{"compound": "ruthenium cobalt palladium silicide RuCoPd2Si8", "space_group": "P4mm", "method": "GGA-PBEsol", "mean density of states in a window of roughly ±0.4 eV centred on EF [states/eV per atom]": 0.295}
{"compound": "CuGaTe2", "system": "sheet", "method": "GGA-PBEsol", "remark": "doubtful", "E_vac − EF [eV]": 5.30}
{"compound": "RbCdF3", "space_group": "Pm-3m", "system": "-0.75% biaxial strain in the (110) plane", "method": "CHGNet 0.3.0+D3(BJ) (machine-learned potential)", "strain energy [meV/atom]": 0.431, "mean in-plane normal stress in the tension-positive convention [GPa]": -0.491}
{"compound": "TiO2", "space_group": "P42/nmc", "method": "GGA-PBEsol", "me* [m0]": 0.69, "observed": "TiO2 (anatase, I41/amd): electron mass 1 m_e (smallest effective mass, slightly oxygen-deficient)"}
{"compound": "2H-SiGe", "system": "+2.4% biaxial strain in the (0001) plane", "method": "MACE-MPA-0 (machine-learned potential)", "remark": "without LO-TO splitting", "highest phonon wavenumber at q = 0 (without LO–TO splitting) [cm⁻¹]": 297, "observed": "Si0.5Ge0.5 (diamond-type random alloy, Fd-3m): highest zone-centre phonon 490 cm⁻¹ (film, 300 K, Raman scattering)"}
{"compound": "Ge7Si", "space_group": "P3m1", "system": "-1.5% uniaxial strain along [11-20]", "method": "PET-OMAD-S (machine-learned potential)", "atomic volume [Å3/atom]": 22.2}
{"compound": "wurtzite aluminium nitride", "space_group": "P63mc", "system": "on the lattice of GaN", "method": "GGA-PBE", "elastic tensor component C33 [GPa]": 284.9, "elastic tensor component C44 [GPa]": 101.8, "ν (Hill average)": 0.155, "vL (polycrystal) [km/s]": 9.812, "polycrystalline shear wave velocity [km/s]": 6.270, "Debye temperature ΘD from the average sound velocity [K]": 901.9, "observed": "unstrained AlN (P63mc): C33 388.5 GPa (single crystal, 300 K), Poisson's ratio 0.24 (ceramic), longitudinal speed of sound 10.4 km/s; unstrained AlN (wurtzite, P63mc): C44 125 GPa (298 K), transverse speed of sound 6333 m/s, or 6.333 km/s, Debye temperature 1150 K"}
{"compound": "TiNbRu2", "space_group": "Fm-3m", "method": "MACE-MPA-0 (machine-learned potential)", "remark": "without LO-TO splitting", "highest phonon wavenumber at q = 0 (without LO–TO splitting) [cm⁻¹]": 224}
{"compound": "alpha-quartz SiO2", "space_group": "P3121", "system": "+2% uniaxial strain along [0001], other dimensions held", "method": "BKS (force field)", "strain energy [meV/atom]": 1.640, "longitudinal stress in uniaxial tension (+) or compression (−) [GPa]": 2.021}
{"compound": "titanium aluminum arsenide TiAlAs", "space_group": "Fdd2", "system": "+2.4% biaxial strain in the (001) plane", "method": "PET-MAD-S 1.6 (machine-learned potential)", "strain energy [meV/atom]": 15.53, "mean in-plane normal stress in the tension-positive convention [GPa]": 6.251}
{"compound": "WMoS2Se2", "space_group": "Pm", "system": "-1.5% biaxial strain in the (001) plane, other dimensions held", "method": "GFN1-xTB (tight binding)", "mh* (harmonic average over directions) [m0]": 1.068, "strain energy [meV/atom]": 5.146, "mean in-plane normal stress in the tension-positive convention [GPa]": -3.094}
{"compound": "Ru-Co-Ni-Al compound RuCoNiAl6", "space_group": "P-3m1", "system": "+2% biaxial strain in the (0001) plane, other dimensions held", "method": "GGA-PBEsol", "mean density of states in a window of roughly ±0.4 eV centred on EF [states/eV per atom]": 0.535, "mean in-plane normal stress in the tension-positive convention [GPa]": 5.093}
{"compound": "PtNi3SiGe3", "space_group": "Pm", "method": "MACE-MPA-0 (machine-learned potential)", "lowest optical phonon frequency at Γ (imaginary shown as negative) [cm⁻¹]": 78.69}
{"compound": "LuSi2NbO8", "space_group": "I-4m2", "method": "SCAN", "remark": "doubtful", "mh* (harmonic average over directions) [m0]": 3.003}
{"compound": "AlZrCN", "space_group": "P4/mmm", "system": "+1.5% biaxial strain in the (001) plane", "method": "GGA-PBEsol", "relative change in the (001) interplanar spacing [%]": -1.018}
{"compound": "Co3NiAl4", "space_group": "R3", "system": "-1% uniaxial strain along [11-20]", "method": "CHGNet 0.3.0 (machine-learned potential)", "strain energy [meV/atom]": 0.458, "longitudinal stress in uniaxial tension (+) or compression (−) [GPa]": -1.228}